- Ge2Au2Te5 (P-3m1): rev-vdW-DF2 mean atomic volume 26 Å^3/atom
- MgMn₅S₃Se₃ (P3m1): SevenNet-0 (machine-learned potential) Hill-averaged shear modulus G_H 15.32 GPa, Young's modulus (Voigt–Reuss–Hill average) 41.83 GPa, elastic modulus C11 70.79 GPa, elastic modulus C12 41.62 GPa, elastic modulus C13 39.88 GPa, elastic modulus C33 81.95 GPa
- PdPtSi₂ (P2₁/m): MACE-MPA-0 (machine-learned potential) formation energy -0.6 eV atom⁻¹
- Pt₂Co₃Ge₂Si₃ (P3m1): SevenNet-0 (machine-learned potential) mean atomic volume 15 Å^3/atom
- BiSc5Se2Te7, sheet: LAK electron band mass 0.62 mₑ
- Cs3Sb (Fm-3m), at 2 GPa: PET-OMAD-S+D3(BJ) (machine-learned potential) mean atomic volume 38 Å^3/atom
- In₂SbBr, two-dimensional (2D) nanosheet: vdW-DF-C09 (remark: doubtful) VBM depth below vacuum 4.1 eV
- L11 NiCu, +3% axial strain in the [0001] direction: PET-OMat-S (machine-learned potential) strain energy E_s 8.284 meV atom⁻¹, stress along the uniaxial loading direction (positive for tension) 7.821 GPa
- WMoN₂ (P6₃/mmc): optB88-vdW mean atomic volume 10 Å^3/atom
- Sn2S2SeTe (P3m1), +2% biaxial strain in the (0001) plane, other dimensions held: RPBE+D3 theoretical bandgap 0.0 eV
- CsSnI3 (P4/mbm): DFT (r2SCAN) theoretical minimum direct band gap 0.629 eV
- Ba₂MnCrO₆ (P4/mmm): hybrid DFT (HSE06) (remark: not the ground state) magnetic moment per atom 0.5 μB per atom
- In2Te2S (R3m): PET-OMat-S (machine-learned potential) (remark: doubtful: it includes the strain energy of another functional's geometry) formation energy -0.3 eV atom⁻¹
- TiHf₂C₂N (I4mm), -1.5% axial strain in the [110] direction: DFT-PBE density of states within about 0.2 eV of the Fermi energy 0.225 states/eV per atom
- MnNbO₄ (I4̄m2): vdW-DF-C09 magnetic moment per atom 0.6 μB per atom
- GeBi₂Te₄, two-dimensional (2D) nanosheet: hybrid DFT (HSE06) theoretical minimum direct band gap 1.543 eV
- CdHgTe₂ (P3m1), at a pressure of 4 GPa: Stillinger-Weber (force field) (remark: without LO-TO splitting) highest Γ-point phonon frequency 213 cm^-1
- B3N2As (Imm2): DFT-PBE (remark: doubtful: the gap is so narrow that the bands may be crossed or inverted) theoretical bandgap 0.0 eV
- Cs2Cd3As2Se (P6/mmm): PET-OMat-S+D3(BJ) (machine-learned potential) min. optical phonon freq. at Γ (imag. as negative) -34.25 cm^-1
- SrH2 (Fm-3m): DFT-PBE theoretical minimum direct band gap 2.909 eV
- La (Im-3m): DFT-PBEsol density of states within about 0.2 eV of the Fermi energy 2.762 states/eV per atom, mean Fermi velocity ⟨v_F⟩ 3.175 10⁵ m/s, structural energy difference ΔE relative to the hcp phase 104.9 meV atom⁻¹
- WP₂ (P6₃/mmc): DFT-PBE (remark: without LO-TO splitting) highest Γ-point phonon frequency 553 cm^-1 [measured: WP2 (C2/m): highest zone-centre phonon = 508 cm⁻¹ (single crystal, Raman scattering)]
- HfGeSi₂O₈ (Pm), -1.5% (010) biaxial strain: optB86b-vdW directionally averaged hole effective mass (harmonic mean) 1.595 mₑ
- HfMoN₂ (P6̄m2), -4.5% (0001) biaxial strain: DFT-PBE (remark: without LO-TO splitting) highest Γ-point phonon frequency 726 cm^-1